DFT results

Within BEEF-vdW, silver substituting for iridium (site 2 of 4) in InIr8La3 (Cm) (on 1 of 24 sublattice sites) (remark: doubtful: it includes the strain energy of another functional's geometry) is found to have a ΔE_sub of 0.53 eV. Within r2SCAN, neutral oxygen at an interstitial site in SnCuAg2S4 (I-4) (32-atom supercell) is found to have a N(E) within ~0.4 eV of E_F of 0.539 states/eV per atom. Within B3PW91, molybdenum substituting for vanadium in high-pressure δ-vanadium(V) oxide (on 1 of 12 sublattice sites) is found to have a calculated largest spacing between adjacent energy levels near the Fermi level of 1.560 eV, a total spin moment per cell of 1 Bohr magnetons and a highest spin magnetic moment among all atomic sites of 0.763 Bohr magnetons. In the lab, undoped V2O5 (Pmmn) shows an optical gap of 2.31 eV (powder, diffuse reflectance). Within LDA, ScTlGeBr6 (P312) is found to have a CBM effective mass of 2.67 m_e. Within HSE06, nitrogen substituting for carbon in lanthanum platinum borocarbide (LaPt2B2C) (I4/mmm) (on 1 of 5 sublattice sites) is found to have a N(E) within ~0.4 eV of E_F of 0.269 states/eV per atom. Within vdW-DF-cx, the (010) surface of Hf3PTe3 (P21/m) (film thickness 5.7 Å) is found to have an E_vac − E_F of 4.38 eV. Iron substituting for ruthenium in Pt3Ru3MoTa (P-6m2) (on 1 of 9 sublattice sites) was studied in r²SCAN+rVV10, where its N(E) within ~0.4 eV of E_F equals 0.626 states/eV per atom, its spin polarization near E_F equals -8.12 %, its total spin moment per cell equals 2.174 Bohr magnetons and its highest spin magnetic moment among all atomic sites equals 2.815 Bohr magnetons. A neutral sulfur-on-selenium antisite (site 3 of 3) in Pt3TeS2Se3 (Cm) (27-atom supercell) was studied in BEEF-vdW, where its N(E) within ~0.4 eV of E_F equals 0.222 states/eV per atom. A nanosheet of VMg2I6 (P-31m) (2L) was studied in HSE12, where its electron affinity (EA) equals 2.37 eV. Phosphorus substituting for antimony (next to 1 Al, 2 Ga and 1 In) in AlGa4InSb6 (P2) (on 1 of 24 sublattice sites) was studied in DD-RSH-CAM, where its calculated largest spacing between adjacent energy levels near the Fermi level equals 0.703 eV and its calculated E_LUMO − E_HOMO equals 0.703 eV. Al substituting for Ga (5-fold site) in Y3Au7Ga4 (P-1) (1 in 8) was studied in PET-MAD-S 1.6 (machine-learned potential), where its ΔE_sub equals -0.24 eV. The neutral fluorine vacancy (site 1 of 2) in Nb2F5 (Im-3m) (niobium-rich, 42 atoms/cell) was studied in r2SCAN, where its E_f equals 1.17 eV. Within r2SCAN, lead substituting for silicon in AuSrSi (P-6m2) (on 1 of 8 sublattice sites) is found to have a N(E) within ~0.4 eV of E_F of 0.503 states/eV per atom. SnZrHfS2Te3Se (Cm) was studied in PBEsol, where its calculated energy band gap equals 0.00 eV. Within r2SCAN, La3Y6In9Bi2Te16 (P1) (close pair) is found to have a unit-cell parameter a of 10.49 Å, a unit cell dimension b of 10.52 Å, a c-axis lattice parameter of 13.04 Å and a shortest Bi–Bi distance of 4.468 Å. Within PET-OMat-S (machine-learned potential), chromium tetraphosphide (CrP4) (C2/c) is found to have a V/N of 14.8 A^3/atom. Within HSE06+D3, a nanosheet of GaIn5TeSe5 (Cm) (2L) (remark: doubtful) is found to have an E_vac − E_VBM of 5.91 eV. The neutral tin vacancy in Sn2GaTi6 (P31m) (27-atom simulation cell, with respect to the elemental phases) was studied in PBEsol, where its E_f equals 3.75 eV. The (001) surface of ordered Zr0.4Ti0.6C (Immm) (film thickness 7.9 Å) was studied in SOGGA, where its E_vac − E_F equals 3.34 eV. The neutral indium vacancy (site 3 of 3) in In5AgMg4 (P4/mmm) (40-atom simulation cell, with respect to the elemental phases) was studied in MS0 (remark: doubtful: it includes the strain energy of another functional's geometry), where its E_f equals 1.18 eV. Within r2SCAN, a neutral platinum interstitial in Pt2SrO6 (P-31m) (27-atom supercell) is found to have a N(E) within ~0.4 eV of E_F of 0.424 states/eV per atom. Within r2SCAN, nickel substituting for palladium (site 2 of 3) in SnPd4Ba2Sb3 (C222) (on 1 of 12 sublattice sites) is found to have a N(E) within ~0.4 eV of E_F of 0.508 states/eV per atom. Within HSE06, the neutral indium vacancy (next to 2 As and 2 P) in Ga4In2PAs5 (Cm) (36-atom simulation cell, with respect to the elemental phases) (remark: doubtful: it includes the strain energy of another functional's geometry) is found to have an E_f of 4.61 eV. Within PBEsol+U, Al2AgCuO4 (P2/m) (remark: doubtful: it includes the strain energy of another functional's geometry) is found to have a ΔH_mix relative to CuAlO2 (R-3m) and AgAlO2 (R-3m) of 15.84 meV/atom.